According to GGA-PBEsol, C replacing N (site 2 of 4) in NbTaAl₂N₄O₂ in P1, triclinic (6.25% C) has a net spin moment of the cell of 1 μB and a largest spin moment on one atom of 0.727 μB. At the HSE06@PBE level, a two-dimensional crystal of Bi₃SbSeTe₅ in Pm, monoclinic (1 layer) shows a calculated band gap of 1.38 eV. According to GGA-PBEsol, a neutral vacant Ga site (site 1 of 2) in Al₃Ga₂InN₆ in P1, triclinic (24-atom cell) (remark: doubtful: the cell isn't fully relaxed) has a net spin moment of the cell of 2.984 μB and a largest spin moment on one atom of 0.464 μB. According to GGA-PBEsol, N replacing O (site 2 of 4) in NaK₅Sb₂O₈ in P2, monoclinic (12.5% N) has a lattice constant a of 5.695 Å, a lattice constant b of 7.478 Å, a lattice constant c of 6.363 Å, a mean distance from the doped site to its 2 nearest neighbours of 2.198 Å and a change in volume per atom of 2.202 %. At the GGA-PBEsol level, NbSi₃C₄ in P3m1, trigonal (remark: without LO-TO splitting) shows a top optical phonon of 834 cm-1. At the GGA-PBE level, Co₂Pd in P6₃/mmc, hexagonal shows a net moment of 1.35 μB/atom. According to GGA-PBE, Al substituting for Mn in a sheet of MnBi2Te4 (1 in 4) (remark: doubtful: the moment doesn't fit the electron count, so bands are partly filled on this k-mesh) has a net spin moment of the cell of 14.22 μB and a largest spin moment on one atom of 4.054 μB. At the r2SCAN+D3(BJ) level, a two-dimensional crystal of MoWS₂Se₂ in Cm, monoclinic (3 layers) shows a mean electron mass of 0.42 m_e. At the GGA-PBE level, ScSi₂TaO₈ in I4̄m2, tetragonal shows a calculated widest gap near the Fermi level of 3.573 eV and a calculated gap between filled and empty levels of 3.573 eV. At the LDA level, F substituting for O (4-fold site) in Sr2ZrRuO6 in I4/m (16.7% F) shows a density of states within about 0.4 eV of the Fermi level of 0.399 states/eV per atom, a spin polarisation near the Fermi level of -40.93 %, a net spin moment of the cell of 0.941 μB and a largest spin moment on one atom of 0.670 μB. At the RPBE level, Zn₂MgO₃ in I4̄m2, tetragonal (under -2.4% of biaxial strain in the (001) plane) shows a calculated widest gap near the Fermi level of 1.537 eV and a calculated gap between filled and empty levels of 1.537 eV. Experiment gives Zn2MgO3 (alloy, P63mc) a band gap of 3.99 eV (film, optical transmission). According to WC, the (001) surface of CoFe in Cmme (7.9 Å film) has a surface energy of 3.11 J/m2. According to rSCAN, elpasolite CoNaRb₂F₆(110) (6.1 Å film) (remark: doubtful: it includes the strain energy of another functional's geometry) has a surface energy of 0.38 J/m2. According to GGA-PBE, neutral interstitial Cu in orthorhombic tridymite (SiO₂) in C222₁, orthorhombic (36-atom cell, Si-rich) (remark: doubtful: it includes the strain energy of another functional's geometry) has a defect formation energy of 3.80 eV. According to HSE, a thin (112̄0)-oriented layer of HgCdS₂ (about 8 Å thick, with Se for the outermost S) has an ionization energy of 6.32 eV. According to MACE-MPA-0 (machine-learned potential), Ga₄Mo₂Sc in I4/mmm, tetragonal has an elastic constant C44 of 42.88 GPa.